First-principles data

When Al4AsN3 (Cm) is calculated with DFT (PBEsol), the DOS within ~0.2 eV of EF is 0.066 states/eV per atom.
We ran LDA (VWN) on a 2D sheet of TiVO4 (titanium vanadium oxide) (-0.8% biaxial strain in its plane) and found that its DOS within ~0.2 eV of EF is 0.568 states/eV per atom, its near-EF spin polarization is 97.83 % and its largest on-site spin moment is 0.802 μ_B.
When 2H-Si0.5Ge0.5 is calculated with GW (G0W0@PBE), the theoretical smallest direct gap is 0.976 eV.
When PdNi2 (Immm) (-0.75% uniaxial strain along [001]) is calculated with DFT (PBE), the magnetic moment per atom is 0.59 μB per atom.
When rutile SnO2 (P42/mnm) (started as rutile) is calculated with rigid-ion Morse (force field), the Voigt–Reuss–Hill shear modulus is 116.7 GPa, the Young's modulus E in the Hill approximation is 296.1 GPa, the C11 is 302.1 GPa, the C12 is 188.1 GPa, the C13 is 131.4 GPa and the C33 is 421.6 GPa. When SnO2 (P42/mnm) is measured, the shear modulus is 101.8 GPa (cassiterite (rutile structure), 298 K, isotropic average), the Young's modulus is 233 GPa, the C11 is 261.7 GPa (single crystal), the C12 is 177.2 GPa (cassiterite (rutile structure), 298 K), the C13 is 155.5 GPa (single crystal) and the C33 is 449.6 GPa (single crystal).
We ran DFT (PBE) on Li2TaNbO6 (lithium tantalum niobium oxide) (R3) (+2.4% biaxial strain in the (0001) plane, other dimensions held) and found that its average nearest-neighbor distance is 1.985 Å, its shortest Li–X distance (X in the first shell) is 2.217 Å and its d_max from Li to its first coordination shell is 2.371 Å.
When Fe (Fm-3m) is calculated with DFT (PBEsol) (remark: doubtful), the DOS within ~0.2 eV of EF is 1.601 states/eV per atom and the average vF is 3.779 10⁵ m/s.
We ran GFN1-xTB (tight binding) on WMoSSe3 (Pmn21) (-0.5% biaxial strain in the (010) plane) and found that its directional harmonic mean hole mass ⟨1/mh*⟩⁻¹ is 1.205 m_e.
We ran rigid-ion Morse (force field) on Mg5Zn2O7 (R-3m) (-1.5% uniaxial strain along [11-20]) and found that its E_strain is 1.808 meV/atom and its uniaxial stress (tension positive) is -4.158 GPa.
We ran vdW-DF-cx on FeNbAs2Cl2 (P-6m2) (+1% biaxial strain in the (0001) plane) and found that its magnetic moment per atom is 0.06 μB per atom.
We ran DFT-LDA on LiAlO2 (lithium aluminum oxide) (P63/mmc) (on the lattice of LiGaO2) and found that its average nearest-neighbor distance is 1.838 Å and its mean distance d_avg of the 6 nearest atoms from the Al site is 1.965 Å.
We ran GFN1-xTB (tight binding) on HfTi3O8 (Cmmm) (-0.75% uniaxial strain along [010]) and found that its E_strain is 0.443 meV/atom and its uniaxial stress (tension positive) is -1.973 GPa.